Calculated properties

We ran HSE06+D3 on danburite (CaSi₂B₂O₈) and found that its total (electronic + ionic) dielectric constant is 6.7. As measured, it has a static permittivity of 6.74 (by parallel-plate capacitance, on a single crystal).

We ran BLYP on monoclinic nickel tungsten oxide (space group P2/c, monoclinic) and found that its total (electronic + ionic) dielectric constant is 20.7. Experimentally, it has a static permittivity of 13.6 (298 K, epsilon22 component, 5-500 kHz).

When spinel cadmium selenochromite is calculated with r²SCAN+rVV10, with HSE06's ε∞, the total (electronic + ionic) dielectric constant is 11.2. In the lab, CdCr2Se4 (Fd-3m) shows a static permittivity of 10.28 (spinel, 300 K).

When malayaite (CaSnSiO₅) is calculated with DFT-r2SCAN, the total (electronic + ionic) dielectric constant is 18.3. When it is measured, the static permittivity is 11.4 (polycrystal, microwave dielectric measurement).

When ZnAl2O4 spinel (space group Fd-3m) is calculated with r²SCAN+rVV10, the total (electronic + ionic) dielectric constant is 8.5. As measured, it has a static permittivity of 8.6 (microwave dielectric measurement).

We ran HSEsol on orthorhombic RTA (space group Pna2₁, orthorhombic) and found that its total (electronic + ionic) dielectric constant is 16.8.

When elemental silicon is calculated with RPBE, the total (electronic + ionic) dielectric constant is 12.8. In experiments on it, the static permittivity is 11.7 (300 K).

We ran r²SCANh on lithium fluoride and found that its total (electronic + ionic) dielectric constant is 8.4. Measurements on it find a static permittivity of 9.27 (293 K, at 1 MHz).

When KTP-type thallium titanyl phosphate is calculated with PBE0, the total (electronic + ionic) dielectric constant is 21.9.

When cubic Cu₃CdTi₄O₁₂ (space group Im3̄, cubic) is calculated with r²SCAN+D4, with HSE06's ε∞, the total (electronic + ionic) dielectric constant is 173.0.

When CTGS (calcium tantalum gallium silicate) is calculated with PBE0, the total (electronic + ionic) dielectric constant is 26.4. In experiments on it, the static permittivity is 21.62 (along c, 295 K, free).

We ran PBE+U on CdCl2-type cobaltous chloride and found that its total (electronic + ionic) dielectric constant is 5.2.

When paratellurite (tellurium(IV) oxide) is calculated with r²SCANh, the total (electronic + ionic) dielectric constant is 19.9. In experiments on it, the static permittivity is 23.4 (single crystal, 298 K).

We ran B3LYP on cubic dimagnesium silicide (space group Fm3̄m, cubic) and found that its total (electronic + ionic) dielectric constant is 21.8. In the lab, Mg2Si (Fm-3m) shows a static permittivity of 18.8.

When fergusonite LaNbO4 (space group C2/c) is calculated with revPBE+D3, the total (electronic + ionic) dielectric constant is 18.0. As measured, it has a static permittivity of 19.3 (microwave dielectric ceramic).

We ran revPBE on ilmenite cobalt titanium trioxide and found that its total (electronic + ionic) dielectric constant is 31.7. Measurements on CoTiO3 (R-3) find a static permittivity of 19.5 (ceramic, at microwave frequency).